Calculated properties

PBEsol+SOC run on Po (polonium) in P3₂21 (remark: doubtful: it relaxed to a cell whose proportions differ from the given one's by over 8%) finished: mean atomic volume = 37 Å³/atom; vs experiment: Po (Pm-3m): volume = 37.43 Å³/atom (283 K, diffraction)
r2SCAN run on VCu in Pm-3m finished: mean atomic volume = 13 Å³/atom
r2SCAN+D3(BJ) run on Ti4ZrSe10 in P-3m1 finished: mean atomic volume = 22 Å³/atom
PET-OMat-S (machine-learned potential) run on CdHgZn₈Se₆Te₄ in C2 finished: mean atomic volume = 27 Å³/atom
EAM (force field) run on Au3Cu in Pm-3m finished: mean atomic volume = 15 Å³/atom; vs experiment: volume = 17.07 Å³/atom (diffraction)
r2SCAN-L run on Mn₂SnGe in I4mm, +2% (001) biaxial strain finished: mean atomic volume = 15 Å³/atom
HSE06 run on Ag₃P₁₁ in Cm, under 3 GPa pressure finished: mean atomic volume = 20 Å³/atom; vs experiment: Ag3P11 (Cm) at ambient pressure: volume = 20.31 Å³/atom (diffraction)
PBEsol run on CoPtNi₂ in P4/mmm finished: mean atomic volume = 12 Å³/atom
PET-OMat-S+D3(BJ) (machine-learned potential) run on C₁₇H₁₀FN₃O₂ in P-1, under 1.5 GPa pressure finished: mean atomic volume = 9 Å³/atom; vs experiment: C17H10FN3O2 (P-1) at ambient pressure: volume = 10.26 Å³/atom (293 K, diffraction)
PET-OMat-S (machine-learned potential) run on Rh2NiCuAl4 in Amm2 finished: mean atomic volume = 13 Å³/atom
r2SCAN run on TiPt6Sn in P4/mmm finished: mean atomic volume = 16 Å³/atom
PET-OMAD-S (machine-learned potential) run on Ba₃Sr₃Zn₂CdGe₃ in Imm2 finished: mean atomic volume = 30 Å³/atom
SevenNet-0 (machine-learned potential) run on Ir₄CoAl₅ in P4/mmm, +2.4% (001) biaxial strain finished: mean atomic volume = 13 Å³/atom
PBEsol run on FePdNi in Amm2 finished: mean atomic volume = 12 Å³/atom
Tersoff (force field) run on Si₇C in Pm, under 7.5 GPa pressure finished: mean atomic volume = 16 Å³/atom
PBEsol run on CaRuCuSi₂ in I-4m2 finished: mean atomic volume = 16 Å³/atom
r2SCAN+SOC run on RbRaF6 in Pm-3 finished: mean atomic volume = 17 Å³/atom
rev-vdW-DF2 run on NbPtS2Te2 in P2/m finished: mean atomic volume = 22 Å³/atom
PBEsol run on Ba3Fe2CuO8 in Pmmm finished: mean atomic volume = 13 Å³/atom
HSE06 run on AuVF6 in R-3, +2% uniaxial strain along [0001] finished: mean atomic volume = 16 Å³/atom
MACE-MPA-0 (machine-learned potential) run on In₂AsSb in P1 finished: mean atomic volume = 33 Å³/atom
PBEsol run on VMo₂NbO₈ in P2/m, +1% (100) biaxial strain finished: mean atomic volume = 11 Å³/atom
PET-MAD-S 1.6 (machine-learned potential) run on zinc metasilicate ilmenite, +1% (10-10) biaxial strain finished: mean atomic volume = 9 Å³/atom; vs experiment: unstrained ZnSiO3 (C2/c): volume = 11.05 Å³/atom (diffraction)
SevenNet-0+D3(BJ) (machine-learned potential) run on Rb₂ReF₆ in P-3m1 finished: mean atomic volume = 17 Å³/atom
SevenNet-l3i5 (machine-learned potential) run on Ta2O5 in Cmmm finished: mean atomic volume = 14 Å³/atom; vs experiment: Ta2O5 (Pmmm): volume = 12.73 Å³/atom (diffraction)
PET-OMat-S (machine-learned potential) run on Pd₇AuAl₈ in Cm finished: mean atomic volume = 16 Å³/atom
PET-OMat-S (machine-learned potential) run on MnCo4Al5 in P4/mmm, +1.5% uniaxial strain along [100] finished: mean atomic volume = 12 Å³/atom
r2SCAN run on MnSeO5 in C2/c finished: mean atomic volume = 12 Å³/atom
MACE-MPA-0 (machine-learned potential) run on LaSH in P-6m2, under 3 GPa pressure finished: mean atomic volume = 18 Å³/atom
r2SCAN+D3(BJ) run on C2H7N3S2 in P-1, at 3 GPa finished: mean atomic volume = 9 Å³/atom
rigid-ion Morse (force field) run on ScZn₃AlO₆ in R3m, -0.75% (11-20) biaxial strain finished: mean atomic volume = 11 Å³/atom
PBEsol run on BeTe in F-43m, +1.2% uniaxial strain along [110] finished: mean atomic volume = 22 Å³/atom